Calculated properties

Calculations on TbFe2Ge2 in I4/mmm with r2SCAN meta-GGA yield an average volume per atom of 17 Å³ per atom.
With r²SCAN+rVV10, we obtain for ScIrS3 in P-1 an average volume per atom of 19 Å³ per atom.
With HSE06 hybrid DFT, we obtain for PdHf2O6 in Pnma an average volume per atom of 11 Å³ per atom.
With r2SCAN meta-GGA, we obtain for Li2O2 in Immm an average volume per atom of 8 Å³ per atom. As measured, Li2O2 (P63/mmc) has a volume of 8.37 Å³/atom (diffraction).